First-principles data

| formula | space group | method | theoretical band gap Eg [eV] | experimental value |
|---|---|---|---|---|
| NpH3CPO5 | P-1 | r2SCAN+rVV10 | 1.09 | - |
| tetragonal Ag4CuF5 | I4/m | r2SCAN meta-GGA | 0.00 | - |
| orthorhombic BaAg2SiS4 | I222 | r2SCAN meta-GGA | 1.37 | BaAg2SiS4 (I-42m): band gap = 2.2 eV (powder, diffuse reflectance) |
| beta-ZrNBr | - | r2SCAN+rVV10 | 1.73 | - |
| ScAl3C3 | P63/mmc | r2SCAN meta-GGA | 0.29 | - |
| tetragonal BaLuCuFeO5 | P4mm | r2SCAN+U | 0.46 | - |
| orthorhombic Ga2GeO5 | Cmcm | r2SCAN meta-GGA | 3.45 | - |
| cubic Ba2MgSeO6 | Fm-3m | r2SCAN meta-GGA | 1.53 | - |
| cubic Mg6PdO8 | Fm-3m | r2SCAN meta-GGA | 2.57 | - |
| orthorhombic Gd4GeO8 | Pnma | r2SCAN meta-GGA | 3.84 | - |
| SrFe2O4 | P21/c | r2SCAN+U | 3.43 | - |
| orthorhombic La3CoO6 | Cmc21 | r2SCAN+U | 1.98 | - |
| Ba3Ag2S4 | C2/m | r2SCAN+rVV10 | 2.10 | - |
| ThOTe | P4/nmm | r2SCAN meta-GGA | 1.10 | optical gap = 1.45 eV (at an unstated temperature, by optical absorption, on a single crystal) |
| cubic CuAlCr4Te8 | F-43m | r2SCAN+rVV10 | 0.39 | - |
| tetragonal PtGaCrO6 | P42nm | r2SCAN meta-GGA | 0.00 | - |
| monoclinic NaOH | P21/m | r2SCAN+rVV10 | 4.23 | - |
| monoclinic Ag(BF4)F | C2/c | r2SCAN meta-GGA | 1.05 | - |
| hexagonal Ca4Cu3Zn2P5 | P63/mmc | r2SCAN meta-GGA | 0.10 | - |
| Zn2TeO5 | C2/c | r2SCAN meta-GGA | 1.88 | - |
| orthorhombic Ca2BN2H | Pnma | r2SCAN meta-GGA | 3.42 | - |
| tetragonal BaCdAsF | P4/nmm | r2SCAN meta-GGA | 1.31 | - |
| trigonal Mg2Ga2S5 | P-3m1 | r2SCAN+rVV10 | 1.81 | - |
| tetragonal Sc5GeTe4 | I4/m | r2SCAN meta-GGA | 0.00 | - |
| cubic Ba2LuFeO6 | Fm-3m | r2SCAN+U | 1.18 | - |
| monoclinic LaBiS3 | P21/m | r2SCAN+rVV10 | 1.60 | - |
| RbAsO2 | Pbcm | r2SCAN meta-GGA | 4.31 | - |
| tetragonal MgGa2Te4 | I-4 | r2SCAN+rVV10 | 1.75 | - |
| Zr2TiSe6 | C2/m | r2SCAN+rVV10 | 0.24 | - |
| hexagonal LiMg4Os2H13 | P63/mmc | r2SCAN meta-GGA | 3.74 | - |